Simulation summary

compound  symmetry  system  method  result  experiment
AlIn2Sc2N5  R3m  -  GGA-PBEsol  a-axis lattice constant 3.161 angstrom; unit-cell edge length c 38.66 angstrom; density ρ 6.202 g cm⁻³; mean NN distance 2.213 angstrom; minimum first-shell distance around In 2.282 angstrom; longest In bond length in the first coordination shell 2.321 angstrom  -
CuCo2O4  R3m  +2% uniaxial strain along [0001]  GGA-PBEsol  a-axis lattice constant 5.608 angstrom; unit-cell edge length c 14.39 angstrom; density ρ 6.238 g cm⁻³; mean NN distance 1.891 angstrom; minimum first-shell distance around Cu 1.930 angstrom; longest Cu bond length in the first coordination shell 2.011 angstrom  -
PdRb2C2  P-3m1  -0.75% biaxial strain in the (0001) plane  GGA-PBE  a-axis lattice constant 5.415 angstrom; unit-cell edge length c 5.300 angstrom; density ρ 3.719 g cm⁻³; mean NN distance 2.181 angstrom; minimum first-shell distance around C 1.273 angstrom; longest C bond length in the first coordination shell 1.273 angstrom  unstrained PdRb2C2 (P-3m1): a = 5.323, c = 5.299 Å (4 K, neutron powder diffraction)
Al2B2N3P  P3m1  -  r2SCAN+D3(BJ)  a-axis lattice constant 2.656 angstrom; unit-cell edge length c 15.14 angstrom; density ρ 2.667 g cm⁻³; mean NN distance 1.855 angstrom  -
CdPbSSe  R3m  -  GGA-PBEsol  a-axis lattice constant 4.187 angstrom; unit-cell edge length c 24.23 angstrom; density ρ 5.831 g cm⁻³; mean NN distance 2.653 angstrom  -
GaBNAs  P-6m2  -  PBE+D3(BJ)  a-axis lattice constant 3.294 angstrom; unit-cell edge length c 6.780 angstrom; density ρ 4.416 g cm⁻³; mean NN distance 1.902 angstrom; minimum first-shell distance around B 1.902 angstrom; longest B bond length in the first coordination shell 1.902 angstrom  -
Nb2Ta2AsP3  Pmm2  -  r²SCAN  a-axis lattice constant 3.350 angstrom; b lattice parameter 3.367 angstrom; unit-cell edge length c 11.52 angstrom; density ρ 9.146 g cm⁻³; mean NN distance 2.542 angstrom; minimum first-shell distance around Ta 2.533 angstrom  -
SnGe9Si2  P3m1  -  GGA-PBEsol  a-axis lattice constant 4.021 angstrom; unit-cell edge length c 19.94 angstrom; density ρ 4.929 g cm⁻³; mean NN distance 2.453 angstrom; minimum first-shell distance around Ge 2.421 angstrom; longest Ge bond length in the first coordination shell 2.641 angstrom  -